{"formula": "La2O2Se", "sg": "P-3m1, trigonal", "case": "-2% uniaxial strain along [0001]", "xc": "TPSS", "calculated minimum direct band gap [eV]": 2.864}
{"formula": "PtNi3Ge4", "sg": "Cmmm, orthorhombic", "xc": "WC", "density of electronic states g(E) within roughly 0.2 eV on either side of the Fermi level [states/eV per atom]": 0.497}
{"formula": "Mn2NiO3", "sg": "P-3m1, trigonal", "case": "-1.6% uniaxial strain along [0001]", "xc": "PBEsol", "average Poisson strain [%]": 0.227}
{"formula": "YSc2Ga2N5", "sg": "R3m, rhombohedral", "xc": "r2SCAN", "cell volume per atom [Å³/atom]": 11}
{"formula": "NbMoS4", "sg": "P-6m2, hexagonal", "case": "-0.75% uniaxial strain along [11-20]", "xc": "PBE+D3(BJ)", "unit-cell edge length a [Å]": 3.223, "unit cell dimension c [Å]": 11.95, "D_calc [g cm⁻³]": 4.920, "average nearest-neighbour interatomic distance [Å]": 2.428, "minimum first-shell coordination distance d_min of Nb [Å]": 2.445, "maximum first-shell bond length around niobium [Å]": 2.450}
{"formula": "trigonal Te", "sg": "P3121", "xc": "r2SCAN", "calculated minimum direct band gap [eV]": 0.522, "experiment": "band gap = 0.33 eV"}
{"formula": "Sr2TiRuO6", "sg": "P4/mmm, tetragonal", "case": "on the lattice of Ba2TiRuO6", "xc": "PBE", "remark": "doubtful", "spin polarization around the Fermi energy [%]": 8.73}
{"formula": "Ir2Al9", "sg": "P2_1/c, monoclinic", "xc": "r²SCAN+rVV10", "density of electronic states g(E) within roughly 0.4 eV on either side of the Fermi level [states/eV per atom]": 0.205}
{"formula": "TaWS2Se2", "sg": "P-6m2, hexagonal", "xc": "PBE", "density of electronic states g(E) within roughly 0.2 eV on either side of the Fermi level [states/eV per atom]": 0.432}
{"formula": "TiCoNiSi6", "sg": "P3m1, trigonal", "case": "-1% uniaxial strain along [1-100]", "xc": "PBEsol", "average Poisson strain [%]": 0.341}
{"formula": "hexagonal-diamond Ge", "sg": "P6_3/mmc, hexagonal", "case": "-2.25% uniaxial strain along [11-20], other dimensions held", "xc": "PBEsol", "strain energy [meV/atom]": 5.414, "σ_uniaxial (tensile > 0) [GPa]": -3.259}
{"formula": "Pb2TiCrO6", "sg": "P4/mmm, tetragonal", "xc": "TPSS", "remark": "doubtful: it includes the strain energy of another functional's geometry", "ΔH_f [eV/atom]": -2.0}
{"formula": "LiH", "sg": "Fm-3m", "xc": "PBEsol", "unit-cell edge length a [Å]": 3.973, "D_calc [g cm⁻³]": 0.842, "average nearest-neighbour interatomic distance [Å]": 1.986, "minimum first-shell coordination distance d_min of Li [Å]": 1.986, "maximum first-shell bond length around lithium [Å]": 1.986, "experiment": "a = 4.08 Å (NaCl type, 298 K), density = 0.775 g/cm³ (single crystal, 298 K, 7Li isotope)"}
{"formula": "ScZnAlO4", "sg": "R3m", "case": "-2% biaxial strain in the (0001) plane", "xc": "MACE-MPA-0 (machine-learned potential)", "strain energy [meV/atom]": 8.634, "half-trace of the in-plane stress tensor (compression negative) [GPa]": -6.397}
{"formula": "ZrSSe", "sg": "C2/m, monoclinic", "case": "+1.5% uniaxial strain along [010], other dimensions held", "xc": "PBE+rVV10L", "calculated minimum direct band gap [eV]": 0.554}
{"formula": "Fe2CoNi", "sg": "P4/mmm, tetragonal", "xc": "SCAN", "density of electronic states g(E) within roughly 0.4 eV on either side of the Fermi level [states/eV per atom]": 0.801, "spin polarization around the Fermi energy [%]": -66.46, "largest local magnetic moment (spin contribution) [μB]": 2.987}
{"formula": "rock salt InN", "xc": "PBE", "cell volume per atom [Å³/atom]": 13, "experiment": "InN (P63mc): volume = 15.39 Å³/atom (diffraction)"}
{"formula": "Pd", "sg": "Fm-3m, cubic", "case": "-1% biaxial strain in the (110) plane", "xc": "PET-OMAD-S (machine-learned potential)", "strain energy [meV/atom]": 2.127, "half-trace of the in-plane stress tensor (compression negative) [GPa]": -2.338}
{"formula": "WMo3O12", "case": "sheet", "xc": "PBE", "remark": "doubtful: it includes the strain energy of another functional's geometry", "ΔH_f [eV/atom]": -1.9}
{"formula": "Zn2CdO3", "sg": "Cmc2_1, orthorhombic", "xc": "PBE", "unit-cell edge length a [Å]": 10.23, "lattice constant b [Å]": 5.902, "unit cell dimension c [Å]": 5.425, "D_calc [g cm⁻³]": 5.902, "average nearest-neighbour interatomic distance [Å]": 2.034, "minimum first-shell coordination distance d_min of O [Å]": 1.996}
{"formula": "CuPt-ordered GaAlAs2", "xc": "vdW-DF-C09", "B_0 [GPa]": 70}
{"formula": "W2MoS6", "sg": "Cm, monoclinic", "case": "+2.4% biaxial strain in the (001) plane, other dimensions held", "xc": "CHGNet 0.3.0+D3(BJ) (machine-learned potential)", "strain energy [meV/atom]": 8.118, "half-trace of the in-plane stress tensor (compression negative) [GPa]": 2.896}
{"formula": "CuIn2SnO6", "sg": "P-6m2, hexagonal", "case": "at 5 GPa", "xc": "r2SCAN", "unit-cell edge length a [Å]": 3.509, "unit cell dimension c [Å]": 11.45, "D_calc [g cm⁻³]": 6.908, "average nearest-neighbour interatomic distance [Å]": 1.996, "minimum first-shell coordination distance d_min of Cu [Å]": 1.908, "maximum first-shell bond length around copper [Å]": 2.026}
{"formula": "CoCu", "sg": "P-6m2", "xc": "WC", "magnetic moment per atom [μ_B/atom]": 0.8}